First-principles data

[rVV10] PbSnO2 (Cmc21), at 4.5 GPa: longest distance from O to its first shell of neighbours = 2.502 Å, change in volume = -9.124 %
[PET-OMat-S (machine-learned potential)] orthorhombic Mg4NbSb4Sc2V (C222): lowest optical phonon at the zone centre (negative if imaginary) = 51.93 cm⁻¹
[PBE] SrHgPbSe3 (P-6): mean electron effective mass = 0.49 m_e
[GFN1-xTB (tight binding)] rhombohedral Co4GeSi3 (R3), +2% uniaxial strain along [11-20]: energy relative to the unstrained cell = 2.710 meV/atom, uniaxial stress, positive in tension = 3.673 GPa
[LDA] trigonal ReS4Se4W3 (P3m1): computed band gap = 0.00 eV
[HSE06@PBE] monoclinic KAu3S2 (potassium gold sulfide) (C2/m), -2.25% biaxial strain in the (001) plane: computed band gap = 1.95 eV
[PBE+D3(BJ)] hexagonal O2ScSe2V (P-6m2): density = 5.385 g/cm³, mean distance to the nearest neighbour = 2.364 Å, lattice constant a = 2.919 Å, lattice constant c = 11.95 Å, mean distance from the Sc site to its 12 nearest neighbours = 2.813 Å
[LDA] tetragonal La2Mn3AuSi4 (lanthanum manganese gold silicide) (P-4m2), +0.5% biaxial strain in the (001) plane: spin polarisation near the Fermi level = -18.98 %, largest spin moment on one atom = 2.507 μB, energy relative to the unstrained cell = 0.345 meV/atom, mean in-plane stress, positive in tension = 0.650 GPa
[PBEsol] hexagonal Ca2Sn (dicalcium stannide) (P63/mmc): density of states within about 0.2 eV of the Fermi level = 0.123 states/eV per atom
[r2SCAN] rhombohedral Ta4Si3 (tantalum silicide) (R3m): density of states within about 0.2 eV of the Fermi level = 0.554 states/eV per atom
[B3LYP] orthorhombic Li12Mn4O11S (Amm2) (remark: not the ground state): net magnetic moment = 0.57 μB/atom
[PBEsol] rhombohedral LaInNi2O6 (lanthanum indium nickel oxide) (R3): density of states within about 0.2 eV of the Fermi level = 0.392 states/eV per atom, spin polarisation near the Fermi level = -14.60 %, largest spin moment on one atom = 0.294 μB
[LDA] rock salt silver fluoride (remark: doubtful): density of states within about 0.2 eV of the Fermi level = 0.238 states/eV per atom
[PBEsol+D3] tetragonal RbPb2I5 (rubidium lead iodide) (I4/mcm): hole mass (harmonic mean over directions) = 0.826 m_e
[EAM (force field)] monoclinic WMo3 intermetallic (P2/m): volume = 15.8 Å³/atom
[LDA] B2 AlRu (Pm-3m): volume = 12.9 Å³/atom; vs experiment: volume 13.39 Å³/atom (diffraction)
[PBE] L12 FePd3: net magnetic moment = 1.07 μB/atom; vs experiment: saturation moment per atom 0.975 μB (Cu3Au type (L1_2))
[PBEsol] cubic KCrCl3 (potassium chromium chloride) (Pm-3m): net magnetic moment = 0.80 μB/atom
[PBEsol] beta-Ge3N4 (P63/m), started as P63/m: density = 5.247 g/cm³, mean distance to the nearest neighbour = 1.837 Å, lattice constant a = 8.057 Å, lattice constant c = 3.084 Å, shortest distance from Ge to another atom = 1.835 Å; vs experiment: a = 8.038, c = 3.074 Å (powder); Ge3N4 (rhombohedral, R-3): density 5.25 g/cm³ (pycnometry)
[PBE+U] cryolite-type Br6GdNa3: formation energy = -2.01 eV/atom
[r2SCAN] S3SeSn2, 2D sheet, +0.75% biaxial strain in its plane: electron affinity = 5.36 eV
[PET-MAD-S 1.6 (machine-learned potential)] orthorhombic NbRhCoAg intermetallic (Pmmm), +3% biaxial strain in the (001) plane, other dimensions held: energy relative to the unstrained cell = 34.40 meV/atom, mean in-plane stress, positive in tension = 12.01 GPa
[PBEsol] CsInCl4 (P42/nmc), -2.25% biaxial strain in the (001) plane, other dimensions held: computed smallest direct gap = 3.719 eV
[PBEsol] TaNbMo2 (Pmmm): longest distance from Nb to its first shell of neighbours = 2.792 Å
[HSE06@PBE] monoclinic Al5As5PSb (Cm): computed band gap = 0.58 eV
[PBE+D3(BJ)] trigonal In4SSe3 (P3m1): volume = 28.6 Å³/atom
[r2SCAN] hexagonal As2BiCd3N (P-6m2), at 1.5 GPa: density of states within about 0.2 eV of the Fermi level = 0.159 states/eV per atom
[LDA] Pb2ZrTiO6 (P4mm): hole mass (harmonic mean over directions) = 0.489 m_e
[PBEsol+D3(BJ)] tetragonal TlCuO (thallium copper oxide) (P4322): computed band gap = 0.41 eV
[PBE] FePtPdNi (Pmmm): density of states within about 0.2 eV of the Fermi level = 0.870 states/eV per atom, mean Fermi velocity = 2.986 10⁵ m/s, spin polarisation near the Fermi level = -58.66 %, largest spin moment on one atom = 3.185 μB
[mBJ] cubic perovskite cesium lead fluoride, -1% uniaxial strain along [111]: computed band gap = 3.49 eV
[GFN1-xTB (tight binding)] TiO2-II (Pbcn), +1% uniaxial strain along [001], other dimensions held: lowest optical phonon at the zone centre (negative if imaginary) = 133.0 cm⁻¹